Formula & Symmetry & Functional & Remark & Result & experimental value \\
\hline
Ge1 Mg2 O4 & P-3m1 & HLE17 & - & hole effective mass m$_h$* harmonically averaged over directions 3.784 m0 & - \\
Al4 Fe1 Ru3 & P4/mmm & PBEsol & - & B$_0$ 201 GPa & - \\
Ga1 Ge1 La1 Y1 & C2 & SCAN+rVV10 & - & calculated bandgap 0.0 eV & - \\
Au5In & P4/mmm & r2SCAN & - & mean density of states in a window of roughly ±0.2 eV centred on E$_F$ 0.332 states/eV per atom; orientationally averaged unscreened plasma frequency 7.595 eV; in-plane Drude plasma frequency 7.799 eV; Drude ħω_p (c-axis component) 7.169 eV; ρ × λ (directional average) 10.08 10⁻¹⁶ Ω m²; ρλ figure of merit for basal-plane transport 9.739 10⁻¹⁶ Ω m² & - \\
YAlAs2 & P3m1 & LDA & doubtful: it includes the strain energy of another functional's geometry & heat of formation -0.6 eV atom⁻¹ & - \\
As2 Ba1 & C2/c & PBEsol & doubtful & lowest zone-center optical phonon frequency (negative if imaginary) 26.14 cm^-1 & - \\
Be1 Cd2 Mg1 S4 & Pm & r²SCAN+D4 & - & mean atomic volume 21 Å3/atom & - \\
rock-salt LaS & Fm-3m & rev-vdW-DF2 & - & mean atomic volume 25 Å3/atom & volume 25.08 Å³/atom (diffraction) \\
Au2 Mo1 Zr3 & P4/mmm & LDA & doubtful: it includes the strain energy of another functional's geometry & heat of formation -0.4 eV atom⁻¹ & - \\
Ag1 K2 Na1 O2 & I4/mmm & PBEsol & - & B$_0$ 35 GPa & - \\
Ba1 Ca3 Ge4 Zn4 & C2/m & PET-OMat-S (machine-learned potential) & - & B$_0$ 42 GPa & - \\
Ga2 Se5 & I4/m & rSCAN & - & m$_e$* 0.25 m0 & - \\